First-principles data

HSE06 hybrid DFT run on Pt3Rh [Pm-3m], on the lattice of Mn3Rh (remark: without LO-TO splitting) finished: ω_max(Γ) = 385 cm⁻¹
HSE06 hybrid DFT run on V2Co3Ni [Cmmm], at 10 GPa (remark: without LO-TO splitting) finished: ω_max(Γ) = 345 cm⁻¹
PET-OMAD-S (machine-learned potential) run on L21 TiCu₂Al (remark: without LO-TO splitting) finished: ω_max(Γ) = 282 cm⁻¹
PBEsol+D3 run on OF₂ [I4₁/amd, No. 141], P = 0.5 GPa (remark: without LO-TO splitting) finished: ω_max(Γ) = 944 cm⁻¹
DFT (PBEsol) run on Nb₅Ga [P2/m, No. 10], -0.75% [100] uniaxial strain (remark: doubtful: it relaxed to a cell whose proportions differ from the given one's by over 8%; without LO-TO splitting) finished: ω_max(Γ) = 244 cm⁻¹
r2SCAN meta-GGA run on MgZnPbSnS₄ [P2/m, No. 10], -1.2% [010] uniaxial strain (remark: without LO-TO splitting) finished: ω_max(Γ) = 269 cm⁻¹
DFT (PBEsol) run on Ba₂V₂Se₂OF₂ [I4/mmm, No. 139], -1.5% [100] uniaxial strain (remark: not the ground state; doubtful; without LO-TO splitting) finished: ω_max(Γ) = 506 cm⁻¹
DFT (PBEsol) run on Li₂Pb [Cmcm, No. 63] (remark: without LO-TO splitting) finished: ω_max(Γ) = 356 cm⁻¹
rVV10 run on In₃AsS₂Se₄ [Cm, No. 8] (remark: without LO-TO splitting) finished: ω_max(Γ) = 242 cm⁻¹
DFT-LDA run on CdGe₃C₂ [P3m1, No. 156], P = 5 GPa (remark: without LO-TO splitting) finished: ω_max(Γ) = 762 cm⁻¹
MEAM (force field) run on B19 VPt, uniaxial strain ∥ [010]: +1.6%, transverse dimensions constant (remark: without LO-TO splitting) finished: ω_max(Γ) = 393 cm⁻¹
PET-MAD-S 1.6 (machine-learned potential) run on 2H-InAs, -1% [11-20] uniaxial strain (remark: without LO-TO splitting) finished: ω_max(Γ) = 211 cm⁻¹; vs measured: InAs (P63mc): highest zone-centre phonon = 217.2 cm⁻¹ (nanostructure, 78 K, Raman scattering)
EAM (force field) run on MgZrNi₂ [Fm-3m, No. 225], applied [001]–[110] shear of +0.75% (remark: without LO-TO splitting) finished: ω_max(Γ) = 356 cm⁻¹
DFT (PBEsol) run on Al₂In₂PAs₃ [C2/m, No. 12] (remark: without LO-TO splitting) finished: ω_max(Γ) = 261 cm⁻¹
HISS run on CoN [F-43m], at 12 GPa (remark: without LO-TO splitting) finished: ω_max(Γ) = 733 cm⁻¹
EAM (force field) run on Fe₂PtPd [P4/mmm, No. 123] (remark: without LO-TO splitting) finished: ω_max(Γ) = 247 cm⁻¹